Calculated properties

DFT (PBEsol) run on Ti2Cu (space group P21/m) finished: K0 = 132 GPa
r²SCAN+rVV10 run on lead(II) selenide (space group P3m1) finished: volume = 31 Å^3/atom; vs experimental value: PbSe (Fm-3m): volume = 28.67 Å³/atom (298 K, diffraction)
HISS run on CuInMgTe3 (space group Cm) finished: volume = 31 Å^3/atom
MGGAC run on AuCuRb2Se2 (space group C2/m), -1% [100] uniaxial strain finished: theoretical electronic band gap = 1.9 eV
hybrid DFT (HSE06) run on CuGeInSeTe3 (space group P1) finished: ΔHf = -0.3 eV atom⁻¹
DFT (PBEsol) run on Ga2S2Te (space group I4_1md) finished: frequency of the lowest Γ-point optical mode (negative values denote imaginary frequencies) = 46.91 cm^-1, lattice thermal conductivity at 300 K, averaged over x, y and z = 2.952 W/m·K, in-plane (⊥ c) lattice thermal conductivity at 300 K = 2.915 W/m·K, average lattice thermal conductivity of the isotopically pure crystal at 300 K = 2.987 W/m·K
G0W0+BSE run on KNaZrCl6 (space group I-4) finished: Eb^exc of the direct-exciton ground state = 1.807 eV, E_opt (first bright exciton) = 4.819 eV, BSE refractive index at 589 nm = 1.807
r²SCANh run on CdPb2S5Sn2 (space group R-3m), +0.75% equibiaxial strain in (0001) finished: theoretical electronic band gap = 0.8 eV
DFT (r2SCAN) run on Be5Co (space group F-43m) finished: crystallographic density Dx = 3.611 g cm⁻³, mean nearest-neighbour distance = 2.147 Å, a-axis lattice constant = 5.762 Å, Co-site bond length averaged over the 16 nearest neighbours = 2.415 Å; vs experimental value: a = 5.852 Å (UNi5 type); Be5Co (phase not stated): density = 3.446 g/cm³ (X-ray density)
DD-RSH-CAM run on Cd3STe2 (space group Imm2) finished: theoretical smallest direct gap = 1.632 eV
DFT (PBEsol) run on Sc2Te4Zr (space group Cmmm) finished: Debye temperature from elastic wave velocities = 260.6 K
hybrid DFT (HSE06) run on Ir2PdZr (space group P4/mmm) finished: volume = 15 Å^3/atom